compound & space group & system & measured & theory & remark & ω$_{max}$(Γ) [1/cm] \\
\hline
IrCuAl$_{2}$ & P$\bar{6}$m2 & - & - & DFT (PBEsol) & without LO-TO splitting & 349 \\
Cd$_{2}$Hg$_{2}$SeS$_{2}$Te & Pm & under uniaxial strain of +2% in the [010] direction & - & DFT (PBEsol) & without LO-TO splitting & 260 \\
L12 Ni$_{3}$Sn & Pm$\bar{3}$m & biaxial ε$_{∥}$ = +1.5%, (001) plane & - & r2SCAN meta-GGA & without LO-TO splitting & 258 \\
MgPdCuSi & F$\bar{4}$3m & - & - & GAM & without LO-TO splitting & 333 \\
HgZn3SeTe3 & R3m & - & - & PET-MAD-S 1.6 (machine-learned potential) & without LO-TO splitting & 211 \\
BaAuIn$_{3}$ & I4mm & +2% biaxial strain parallel to (110), zero out-of-plane strain & - & PET-MAD-S 1.6 (machine-learned potential) & without LO-TO splitting & 138 \\
Na$_{3}$Li$_{3}$TePo$_{2}$ & Imm2 & under uniaxial strain of +1.5% in the [001] direction & - & DFT (PBEsol) & without LO-TO splitting & 254 \\
CdZn4Se4Te & Imm2 & at 2 GPa & - & MACE-MPA-0+D3(BJ) (machine-learned potential) & without LO-TO splitting & 240 \\
chalcopyrite ZnGeN$_{2}$ & - & - & ZnGeN2 (Pna21): highest zone-centre phonon = 785.9 cm⁻¹ (single crystal, polarized micro-Raman) & DFT (PBEsol) & without LO-TO splitting & 746 \\
Ga$_{2}$Se$_{3}$ & I4$_{1}$md & biaxial ε$_{∥}$ = +2.4%, (001) plane & - & SOGGA & without LO-TO splitting & 296 \\
SrPtNi & Imma & - & - & r2SCAN meta-GGA & without LO-TO splitting & 192 \\
Hg$_{3}$In$_{3}$As$_{2}$PSe$_{3}$ & Cm & - & - & PET-MAD-S 1.6 (machine-learned potential) & without LO-TO splitting & 310 \\
2H-WSe$_{2}$ & - & strained +3% in shear between [11$\bar{2}$0] and [0001] & unstrained WSe2 (P63/mmc): highest zone-centre phonon = 310 cm⁻¹ (resonant Raman scattering) & GFN1-xTB (tight binding) & doubtful: it relaxed to a cell whose proportions differ from the given one's by over 8%; without LO-TO splitting & 311 \\
Ge$_{9}$Si$_{5}$ & R3m & - & - & PET-OMAD-S (machine-learned potential) & without LO-TO splitting & 459 \\
PbGeSi2O8 & Immm & - & - & DFT (PBEsol) & without LO-TO splitting & 849 \\
Nb$_{5}$Pt & C2/m & - & - & DFT (PBEsol) & without LO-TO splitting & 243 \\